DFT results

- CuAsN2 in Fdd2, No. 43, I-42d order: Hartree-Fock calculated band gap 10.0 eV
- NiB2O4 (nickel(II) metaborate) in C2/c, No. 15, spins parallel: SOGGA calculated band gap 1.0 eV
- Co4TaTi3 in P4/mmm, No. 123: GGA-PBEsol calculated band gap 0.0 eV
- Pd2Ge in P4/nmm, No. 129: HSE calculated band gap 0.0 eV
- Al3NiNb2 in P6_3/mmc, No. 194, +1.2% biaxial strain in the (10-10) plane: HSE calculated band gap 0.0 eV
- CoNiSn6 in R-3: optPBE-vdW calculated band gap 0.0 eV
- ordered ZnInAsSe0.5S0.5 in Pm, No. 6, +3.38% shear strain between [100] and [010]: PBE0 calculated band gap 1.5 eV
- Al2Ga2Lu in I4/mmm, No. 139, +2% biaxial strain in the (001) plane, other dimensions held: GGA-PBEsol calculated band gap 0.0 eV
- Gd2CuO4 (gadolinium copper oxide) in I4/mmm, No. 139: N12 calculated band gap 0.0 eV; vs measured: band gap 1.41 eV (powder, diffuse reflectance)
- ordered Ba0.5Sr0.5Se0.75Te0.25 in Pmmm, No. 47, +2% biaxial strain in the (001) plane: HSE calculated band gap 2.7 eV
- AlCuNiMo in P4mm, No. 99, -1% biaxial strain in the (100) plane: GGA-PBEsol calculated band gap 0.0 eV
- Al3CoAg2 in P4/mmm, No. 123: GGA-PBEsol calculated band gap 0.0 eV
- rock-salt potassium bromide, -3% uniaxial strain along [111]: evGW0@r²SCAN calculated band gap 7.7 eV; vs measured: unstrained KBr (Fm-3m): band gap 7.6 eV
- AlMn6Ge in P-6m2, No. 187: GGA-PBEsol (remark: not the ground state) calculated band gap 0.0 eV
- NbWAl10 in P312: optB86b-vdW+SOC calculated band gap 0.0 eV
- FeCo3 in I4/mmm: LDA calculated band gap 0.0 eV
- Zn5Be2S7 in R3m, No. 160: evGW0@r²SCAN calculated band gap 4.1 eV
- CsRb3P2I10 in Pmm2: DD-PBE0 calculated band gap 3.1 eV
- Te2SeSO8 in Cm, No. 8, +1% uniaxial strain along [010], other dimensions held: evGW0@r²SCAN calculated band gap 4.6 eV
- Pb4Cd3S3Se4 in R3m, No. 160: r²SCAN calculated band gap 0.8 eV
- AlAsO4 (aluminium arsenate) in C222_1, No. 20, on the lattice of GaAsO4: SCAN0 calculated band gap 7.5 eV
- Fe2SrO4 in Imma, No. 74: HSE calculated band gap 2.6 eV
- LaI3, sheet: HSE calculated band gap 3.0 eV
- TiZrCr in Imma: HSEsol calculated band gap 0.0 eV